TiIrGe (#187) by DFT-LDA (remark: without LO-TO splitting) → highest-frequency Γ mode without LO–TO splitting 272 cm-1
C8H4N2 (P21/c), at 2 GPa by DD-RSH-CAM → theoretical band-gap energy 5.34 eV
LaPt2Ga2 (#129) by SCAN (remark: doubtful: it includes the strain energy of another functional's geometry) → formation energy per atom -1.18 eV per atom
PbGe5 (#11) by GGA-PBEsol → V/N 25.6 Å3/atom
CaMg5Ga2 (#71) by TM → average DOS within approximately ±0.2 eV of the Fermi level 0.380 states/eV per atom
Rb2NbCl6 (#225), cell parameters taken from Rb2NbBr6 by AM05 → theoretical band-gap energy 0.00 eV
Li2Bi2ZrO4Se2 (#139) by HSE06+D3(BJ) → theoretical band-gap energy 2.39 eV
WMoNi2 (P4/mmm), on the lattice of WMoRu2 by GGA-PBEsol → C13 111.1 GPa, C33 215.5 GPa, C44 109.0 GPa, Poisson's ratio (Hill) 0.290, longitudinal acoustic velocity (polycrystalline average) 4.706 km s⁻¹, polycrystalline shear wave velocity 2.561 km s⁻¹
Al6N5As (#146), under biaxial strain of +0.5% in the (0001) plane by AM05 → theoretical smallest direct gap 2.123 eV
MoCoGaC (P-6m2) by HISS → E − E(P-3m1) 37.07 meV atom⁻¹
Co2CuAl3 (#123), under biaxial strain of +1.5% in the (100) plane by PET-OMat-S (machine-learned potential) → energy relative to the unstrained structure 3.751 meV atom⁻¹, average in-plane stress (σ_xx + σ_yy)/2 (tensile > 0) 3.314 GPa
dichromium carbide (#70), (001) biaxial strain, ε_∥ = -4.5%, ε_⊥ = 0 by r²SCAN → average DOS within approximately ±0.4 eV of the Fermi level 0.640 states/eV per atom, average in-plane stress (σ_xx + σ_yy)/2 (tensile > 0) -46.75 GPa
Al4N3P (#38) by r²SCAN (remark: doubtful: the result may have an error that comes from the set-up or the analysis) → avg. 1NN shell distance (Al site) 1.998 Å
Ti2TaIr (#40) by r²SCAN → average DOS within approximately ±0.2 eV of the Fermi level 0.928 states/eV per atom
4Hc-tantalum diselenide, under biaxial strain of +0.5% in the (0001) plane by DFT-LDA → average DOS within approximately ±0.4 eV of the Fermi level 0.687 states/eV per atom
Y6ScInN8 (P2/m) by TM (remark: doubtful: it includes the strain energy of another functional's geometry) → formation energy per atom -1.60 eV per atom
NpRu2Ge2 (#139) by TASK → net magnetic moment μ 0.78 Bohr magnetons per atom
VHg (#166) by WC (remark: not the ground state; doubtful: it includes the strain energy of another functional's geometry) → E − E(P21/m) 210.5 meV atom⁻¹
NaCl-type tin monosulfide by GGA-PBEsol → formation energy per atom -0.56 eV per atom [observed: SnS (Pnma): formation enthalpy -100 kJ/mol, or -0.518 eV/atom (298 K)]
SrTaNO2 (#46), under biaxial strain of -3% in the (001) plane by CAM-B3LYP → theoretical smallest direct gap 4.591 eV [observed: unstrained SrTaNO2 (alloy, I4/mcm): band gap 2.2 eV]
La2V2C3 (#12), cell parameters taken from La2Cr2C3 by DFT-LDA → average DOS within approximately ±0.2 eV of the Fermi level 0.597 states/eV per atom
Cd4ScAlO7 (P63/mmc) by SevenNet-0 (machine-learned potential) → formation energy per atom -1.83 eV per atom
Cu7Pd2 (#162) by GGA-PBEsol → average DOS within approximately ±0.2 eV of the Fermi level 0.366 states/eV per atom
AuRhGeS4 (#74), under biaxial strain of -2.25% in the (100) plane by PET-OMat-S (machine-learned potential) → energy relative to the unstrained structure 9.763 meV atom⁻¹, average in-plane stress (σ_xx + σ_yy)/2 (tensile > 0) -3.548 GPa